DFT results

According to r2SCAN+U+rVV10, sanguite (potassium copper trichloride) has an average volume per atom of 24.3 Å3/atom. Measurements on it find a volume of 24.06 Å³/atom (diffraction).